{"formula": "3R-AlCuO₂", "xc": "PBEsol", "remark": "without LO-TO splitting", "maximum zone-center phonon frequency (no LO-TO splitting) [cm⁻¹]": 753, "lab value": "highest zone-centre phonon = 767 cm⁻¹ (delafossite, powder, Raman spectroscopy)"}
{"formula": "hexagonal graphite (C)", "case": "ε_biax = +3% in the (0001) plane, all other strains zero", "xc": "GFN1-xTB (tight binding)", "remark": "without LO-TO splitting", "maximum zone-center phonon frequency (no LO-TO splitting) [cm⁻¹]": 1247, "lab value": "unstrained C (graphite, P63/mmc): highest zone-centre phonon = 1587 cm⁻¹ (single crystal, E1u mode, infrared-active)"}
{"formula": "Zn₄Cd₄STe₇", "sg": "Cm, monoclinic", "xc": "Stillinger-Weber (force field)", "remark": "without LO-TO splitting", "maximum zone-center phonon frequency (no LO-TO splitting) [cm⁻¹]": 391}
{"formula": "TaSiC2", "sg": "P3m1", "xc": "PET-MAD-S 1.6 (machine-learned potential)", "remark": "without LO-TO splitting", "maximum zone-center phonon frequency (no LO-TO splitting) [cm⁻¹]": 773}
{"formula": "fluorite ZrO₂", "xc": "LDA", "remark": "without LO-TO splitting", "maximum zone-center phonon frequency (no LO-TO splitting) [cm⁻¹]": 587, "lab value": "ZrO2 (monoclinic, P21/c): highest zone-centre phonon = 757 cm⁻¹ (highest Raman-active mode, Raman spectroscopy)"}
{"formula": "zinc-blende ZnS", "sg": "F-43m", "case": "-1% biaxial strain in the (001) plane", "xc": "CHGNet 0.3.0 (machine-learned potential)", "remark": "without LO-TO splitting", "maximum zone-center phonon frequency (no LO-TO splitting) [cm⁻¹]": 259, "lab value": "unstrained ZnS (F-43m): highest zone-centre phonon = 278 cm⁻¹ (at 16 K, by Raman scattering)"}
{"formula": "Ga₂CuPt", "sg": "P4/mmm, tetragonal", "xc": "PET-OMat-S (machine-learned potential)", "remark": "without LO-TO splitting", "maximum zone-center phonon frequency (no LO-TO splitting) [cm⁻¹]": 222}
{"formula": "SnCs₂I₆ double perovskite", "xc": "PBEsol", "remark": "without LO-TO splitting", "maximum zone-center phonon frequency (no LO-TO splitting) [cm⁻¹]": 157}
{"formula": "IrMo₂HfO₈", "sg": "C2/m, monoclinic", "xc": "PET-OMat-S (machine-learned potential)", "remark": "without LO-TO splitting", "maximum zone-center phonon frequency (no LO-TO splitting) [cm⁻¹]": 712}
{"formula": "LiBi", "sg": "P4/mmm", "case": "+0.8% uniaxial strain along [100]", "xc": "PBEsol", "remark": "doubtful: the k-mesh, or the interpolation on it, may be too coarse; without LO-TO splitting", "maximum zone-center phonon frequency (no LO-TO splitting) [cm⁻¹]": 271}
{"formula": "NiS", "sg": "P4₂/mmc, tetragonal", "xc": "PET-OMat-S (machine-learned potential)", "remark": "without LO-TO splitting", "maximum zone-center phonon frequency (no LO-TO splitting) [cm⁻¹]": 408, "lab value": "NiS (R3m): highest zone-centre phonon = 370 cm⁻¹ (Raman)"}
{"formula": "Zr2N2S", "sg": "P63/mmc", "xc": "r2SCAN", "remark": "without LO-TO splitting", "maximum zone-center phonon frequency (no LO-TO splitting) [cm⁻¹]": 647}
{"formula": "w-AlN", "case": "ε_biax = -2.4% in the (0001) plane, all other strains zero", "xc": "PBEsol+D3(BJ)", "remark": "without LO-TO splitting", "maximum zone-center phonon frequency (no LO-TO splitting) [cm⁻¹]": 768, "lab value": "AlN (F-43m): highest zone-centre phonon = 646 cm⁻¹ (film, infrared spectroscopic ellipsometry)"}
{"formula": "bunsenite (NiO)", "case": "at p = 10 GPa", "xc": "PBE", "remark": "doubtful; without LO-TO splitting", "maximum zone-center phonon frequency (no LO-TO splitting) [cm⁻¹]": 380, "lab value": "NiO (Fm-3m): highest zone-centre phonon = 399 cm⁻¹ (at room temperature, by infrared reflectivity, on a single crystal)"}
{"formula": "trigonal BaSi₂", "xc": "PBE", "remark": "without LO-TO splitting", "maximum zone-center phonon frequency (no LO-TO splitting) [cm⁻¹]": 390, "lab value": "BaSi2 (orthorhombic, Pnma): highest zone-centre phonon = 486 cm⁻¹ (film, Raman microscopy)"}
{"formula": "Cu₂O", "sg": "Pn-3m, cubic", "case": "under uniaxial strain of +1.5% in the [111] direction", "xc": "rigid-ion Morse (force field)", "remark": "without LO-TO splitting", "maximum zone-center phonon frequency (no LO-TO splitting) [cm⁻¹]": 704, "lab value": "unstrained Cu2O (cuprite, Pn-3m): highest zone-centre phonon = 605 cm⁻¹ (single crystal, infrared reflectance with Kramers-Kronig transformation)"}